First-principles data

Q: What does DFT (PBEsol) give for Al2O3 (Pna21) (+1% biaxial strain in the (001) plane)?
A: The energy relative to the unstrained cell is 2.390 meV/atom and the mean in-plane stress, positive in tension is 4.188 GPa.

Q: What does PBE+U give for Ba3CoGaO6 (R-3c)?
A: The volume is 15 Å³/atom.

Q: What does GFN1-xTB (tight binding) give for rhombohedral InGaAl2P4 (R3m) (-1% isotropic strain within the (0001) plane)?
A: The volume is 22 Å³/atom.

Q: What does rev-vdW-DF2 give for perovskite-type rubidium niobate (Amm2) (ε_[001] = -1.2%, uniaxial)?
A: The volume is 14 Å³/atom.
In the lab, unstrained RbNbO3 (Amm2) shows a volume of 13.63 Å³/atom (300 K, diffraction).

Task: estimate the SCAN result for B20 MnSi (P213).
Answer: net magnetic moment 1.0 μB/atom
In the lab, it shows a saturation moment per atom of 0.2 μB (B20, spontaneous moment per Mn; helimagnetic in zero field).

Task: estimate the B3LYP result for orthorhombic InAl2N3 (Cmc2_1).
Answer: theoretical smallest direct gap 3.845 eV

Q: What does Tersoff (force field) give for cubic SiGe7 (P-43m) (+2% (110) biaxial strain, out-of-plane dimension fixed)?
A: The lowest optical phonon at the zone centre (negative if imaginary) is 154.3 cm⁻¹.

Task: estimate the GW (G₀W₀@PBE) result for cubic caesium bromide (Pm-3m) (fixed CsI cell).
Answer: theoretical smallest direct gap 6.156 eV
In experiments on unstrained CsBr (CsCl type, Pm-3m), the band gap is 7.3 eV (mostly low-temperature values).

Task: estimate the DFT (PBE) result for orthorhombic Ga7P3Sb4 (Imm2).
Answer: formation energy -0.2 eV/atom

Q: What does DFT (PBEsol) give for monoclinic PbGeBr4 (C2/m) (fixed PbGeCl4 cell) (remark: doubtful)?
A: The mean electron effective mass is 0.36 m_e.

Task: estimate the r2SCAN meta-GGA result for orthorhombic Hf4TiC5 (Immm) (+0.8% isotropic strain within the (100) plane).
Answer: volume 12 Å³/atom

Task: estimate the PET-MAD-S 1.6 (machine-learned potential) result for a two-dimensional crystal of diantimony tritelluride (strained -1% along both in-plane axes).
Answer: lowest optical phonon at the zone centre (negative if imaginary) 47.93 cm⁻¹

Q: What does DFT-LDA give for monoclinic Ga5AlN4P2 (Cm) (remark: doubtful: it includes the strain energy of another functional's geometry)?
A: The formation energy is -0.5 eV/atom.

Task: estimate the DFT (PBEsol) result for a two-dimensional crystal of GeSb2SeTe3 (uniaxial Δa/a_0 = -0.5%, with a the shortest lattice vector) (remark: doubtful).
Answer: electron affinity 4.7 eV

Q: What does SCAN give for Cu3Au-type Pt3Cd?
A: The volume is 16 Å³/atom.

Q: What does DFT (PBEsol) give for hexagonal HfTiN2 (P-6m2)?
A: The density of states within about 0.2 eV of the Fermi level is 0.273 states/eV per atom and the mean Fermi velocity is 4.204 10⁵ m/s.